Bi<sub>2</sub>Mg<sub>2</sub>Ca (P-3m1, no. 164)
functional: HSE06
V/N: 30 Å^3/atom
observed: volume = 29.76 Å³/atom (diffraction)

ordered Sr<sub>0.25</sub>Ca<sub>0.75</sub>Si (Pmm2, no. 25)
functional: r2SCAN
V/N: 25 Å^3/atom

AuI (P4/nmm, no. 129)
functional: optB86b-vdW
V/N: 29 Å^3/atom
observed: AuI (P42/ncm): volume = 32.48 Å³/atom (diffraction)

Ba4Ga10Sn13 (I-43m)
functional: r2SCAN
V/N: 29 Å^3/atom